First-principles data

## TiPtS3Te (P3m1)
r2SCAN+D3(BJ) results
E_f: -0.9 eV atom⁻¹

## Zr4GaSi (P4/mcc), (101) surface plane, film 8.3 angstroms in thickness
DFT-r2SCAN results
average nearest-neighbor distance ⟨dNN⟩: 2.760 Å
z_max − z_min of the slab's atomic positions: 6.758 Å
closest atom–atom distance: 2.647 Å

## Zr2GaC (R3m), Li substituting for Ga, 1 in 7
DFT-r2SCAN results
ΔE_sub: 1.8 eV

## Fe3PdNi4 (Pmma), Co-on-Fe substitution (site 3 of 3), 1 out of 12
PET-OMat-S (machine-learned potential) results
ΔE_sub: 0.2 eV

## SrCu2GeS4 (P3221)
DFT-HSE06 results
calculated widest gap in the density of states around EF: 2.424 eV
calculated HOMO-LUMO gap: 2.424 eV
measured: SrCu2GeS4 (trigonal): band gap = 2.8 eV

## chalcopyrite cadmium silicon arsenide
r2SCAN+D4 results
electron band mass: 0.08 mₑ

## Mn4CoPd2Ni (I4/mmm)
BEEF-vdW results
calculated band gap: 0.0 eV

## TiTaCr4 (F-43m)
DFT-r2SCAN results
cell parameter a: 6.857 Å

## CuAl2-type diiron boride
DFT-PBEsol results
volume per atom: 9 A^3/atom
measured: volume = 9.24 Å³/atom (diffraction)

## CoPt2O6 (P-31m), (10-11) surface plane, film 12.0 angstroms in thickness
DFT-r2SCAN results
work function: 6.5 eV

## Y3AlSe2 (Immm)
r2SCAN-L results
mean density of states in a window of roughly ±0.2 eV centred on EF: 0.219 states/eV per atom

## Ni5As (C2/m), (110) surface plane, film 8.1 angstroms in thickness
DFT-HSE06 results
mean density of states in a window of roughly ±0.2 eV centred on EF: 0.579 states/eV per atom